Within DFT (r2SCAN), Os4Ni5 (No. 139) is found to have a formation energy from the elements of 0.2 eV/atom.
Within DFT (r2SCAN), CdSrSc4O8 (No. 162) (remark: doubtful) is found to have a hole effective mass (harmonic mean over directions) of 3.536 m_e.
Within PET-OMat-S (machine-learned potential), Sm2FeGe4 (No. 38) is found to have a formation energy from the elements of -0.6 eV/atom.
Within DFT (PBEsol), Nb3Cu4 (No. 139) is found to have a formation energy from the elements of 0.1 eV/atom.
Within DFT-LDA, Mn6Si (No. 166) is found to have a total magnetic moment per atom of 0.5 μB per atom.
Sc6TeSe4 (No. 12) was studied in DFT-LDA (remark: doubtful: it includes the strain energy of another functional's geometry), where its formation energy from the elements equals -1.5 eV/atom.
Hf4Pd4TlInSb2 (I-4) was studied in PET-OMat-S+D3(BJ) (machine-learned potential), where its G_Hill equals 58.54 GPa, its Hill Young's modulus E_H equals 152.8 GPa, its stiffness matrix element C11 equals 197.1 GPa, its stiffness matrix element C12 equals 98.29 GPa, its stiffness matrix element C13 equals 98.55 GPa and its stiffness matrix element C33 equals 192.9 GPa.
C4O2Se4 (No. 14) (+1.5% biaxial strain in the (010) plane) was studied in HSE06+D3, where its effective mass of electrons equals 2.30 m_e.
TiCrN (No. 129) was studied in DFT (PBEsol), where its bulk modulus B_0 equals 278 GPa.
pyrite-type SiP2 was studied in DFT (r2SCAN), where its V/N equals 16 Å^3/atom. Experimentally, SiP2 (Pa-3) has a volume of 15.28 Å³/atom (diffraction).
Cu2N2C2SO (Pm) was studied in rev-vdW-DF2, where its ρ_calc equals 3.012 g/cm3, its average nearest-neighbour interatomic distance equals 1.419 Å, its a equals 3.690 Å, its unit-cell parameter b equals 5.908 Å, its lattice constant c equals 5.753 Å and its lattice angle β of the conventional cell equals 93.05 °.
Ti3Mo4 (No. 139) (-0.8% biaxial strain in the (001) plane) was studied in EAM (force field), where its V/N equals 16 Å^3/atom.